First-principles data

Q: What does r2SCAN meta-GGA give for TaRhSi (Pnma, orthorhombic)?
A: The shear modulus of elasticity is 132 GPa and the Young's modulus (Y) is 337 GPa.

Q: What does r2SCAN meta-GGA give for ScIr3B2 (P6/mmm)?
A: The calculated density is 13.85 g/cm^3, the E$_{hull}$ (compound itself excluded from the hull) is 57 meV per atom, the cohesive energy E$_c$ is 6.98 eV atom⁻¹ and the DOS(E$_F$) is 0.15 per eV per atom.

Task: estimate the r2SCAN meta-GGA result for MgGa$_2$SiN$_4$ (I$\bar{4}$2m, tetragonal).
Answer: V/N 10.9 A^3/atom

Q: What does r2SCAN+rVV10 give for BaSr$_2$Sn$_3$O$_9$ (C2, monoclinic)?
A: The V/N is 13.4 A^3/atom.

Task: estimate the r2SCAN with independent particles and HSE06's gap, where absorption reaches 1 per μm result for Sr$_3$GeO$_5$ (I4cm, tetragonal).
Answer: E(α = 1 μm⁻¹) 4.75 eV

Q: What does G0W0@PBEsol give for TiCd (P4/nmm, tetragonal) (start: PBEsol)?
A: The electron lifetime at 2 eV (G0W0 on PBEsol) is 3.8 fs, the inelastic mean free path λ for electrons at 2 eV from one-shot GW with a PBEsol starting point is 1.1 nm, the inelastic lifetime τ of 2 eV holes from PBEsol-based G0W0 is 3.4 fs, the hole inelastic mean free path at 2 eV (G0W0 on top of PBEsol) is 1.4 nm and the inelastic mean free path λ for electrons at 5 eV from one-shot GW with a PBEsol starting point is 0.9 nm.

Q: What does phonons at Γ and the response to a field (r2SCAN+rVV10) give for Bi$_2$OS$_2$ (P4/nmm, tetragonal) (temperature: 300, carriers: holes, doping: 19)?
A: The AMSET input static dielectric constant ε$_0$ is 136.0 and the effective polar optical phonon energy is 31 meV.

Q: What does r2SCAN meta-GGA give for Sr$_6$SnO$_8$ (Fm$\bar{3}$m, cubic)?
A: The calculated density is 4.93 g/cm^3, the E$_{hull}$ (compound itself excluded from the hull) is 31 meV per atom and the cohesive energy E$_c$ is 5.24 eV atom⁻¹.

Task: estimate the r2SCAN meta-GGA result for the (110) surface of Ti3P (P42/n).
Answer: work function φ 3.24 eV

Q: What does r2SCAN meta-GGA give for Lu$_2$Ru (I4/mcm, tetragonal)?
A: The calculated density is 11.16 g/cm^3, the E$_{hull}$ (compound itself excluded from the hull) is 26 meV per atom, the cohesive energy E$_c$ is 5.40 eV atom⁻¹ and the DOS(E$_F$) is 0.49 per eV per atom.

Task: estimate the HSE06 hybrid DFT result for ordered AgGa$_{0.5}$Al$_{0.5}$S$_2$ (I$\bar{4}$, tetragonal).
Answer: V/N 21.6 A^3/atom

Q: What does r2SCAN meta-GGA give for wurtzite AlN (P63mc)?
A: The largest eigenvalue of κ$_{lat}$ (r2SCAN, phonon BTE, T = 300 K) is 349.59 W m⁻¹ K⁻¹.

Task: estimate the r2SCAN meta-GGA result for KNa2AuO2 (Pnnm).
Answer: calculated density 4.86 g/cm^3, E$_{hull}$ (compound itself excluded from the hull) -22 meV per atom and cohesive energy E$_c$ 3.23 eV atom⁻¹

Q: What does r2SCAN meta-GGA give for Cu2MgSiTe3Se (Cm)?
A: The calculated Kane energy E$_P$ of the lowest direct interband transition is 1.12 eV.

Q: What does r2SCAN+rVV10 give for Ag2SbSe3 (C2/m)?
A: The V/N is 27.9 A^3/atom.

Q: What does r2SCAN meta-GGA give for Fe$_5$Ga$_2$Si (I4/mmm, tetragonal)?
A: The E$_f$ is -0.12 eV atom⁻¹.

Task: estimate the r2SCAN meta-GGA result for Cu$_6$ZnAl$_3$ (P3m1, trigonal).
Answer: shear modulus of elasticity 26 GPa and Young's modulus (Y) 73 GPa

As measured, Zn2PN3 (Cmc21) has a band gap of 3.7 eV (powder, diffuse reflectance).
Task: estimate the DD-RSH-CAM with spin-orbit coupling result for Zn2PN3 (Cmc21).
Answer: calculated VBM–CBM gap 4.80 eV

Q: What does DFT (PBEsol) give for TiSnO$_4$ (Cmm2, orthorhombic)?
A: The magnetic moment is 0.00 μB/atom.

Task: estimate the r2SCAN meta-GGA result for antiperovskite Co$_3$AlC.
Answer: V/N 10.3 A^3/atom

Q: What does r2SCAN meta-GGA give for Sr$_4$Cd$_2$N (I4$_1$/amd, tetragonal)?
A: The spin polarization of the current (negative for minority spin) is 0.00 %, the ω$_p$,min over all directions is 1.22 eV, the intraband plasma frequency maximised over crystal directions is 1.53 eV, the resistivity–mean free path product is 70.4 10⁻¹⁶ Ω m², the ρλ along the best axis is 66.8 10⁻¹⁶ Ω m² and the resistivity–mean free path product along the least favorable axis is 78.9 10⁻¹⁶ Ω m².

Task: estimate the G0W0@r2SCAN result for Pt$_2$Si$_3$ (P6$_3$/mmc, hexagonal).
Answer: G0W0 quasiparticle lifetime of electrons 2 eV above the Fermi level 12.8 fs, mean free path for inelastic scattering of 2 eV electrons at the G0W0 level 7.1 nm, mean free path for inelastic scattering of 5 eV electrons at the G0W0 level 1.67 nm, quasihole lifetime at 2 eV from one-shot GW 12.4 fs and G0W0 hole inelastic mean free path at 2 eV 7.7 nm

Q: What does r2SCAN+rVV10 give for V$_3$MoO$_6$ (R3, rhombohedral)?
A: The maximum local moment m$_{max}$ is 1.47 Bohr magnetons and the μ_0M_s is 0.00 T.

Task: estimate the DFT (PBEsol) result for Pd$_3$Ge$_4$ (R$\bar{3}$m, rhombohedral).
Answer: calculated density 8.44 g/cm^3, E$_{hull}$ (compound itself excluded from the hull) 107 meV per atom and DOS(E$_F$) 0.37 per eV per atom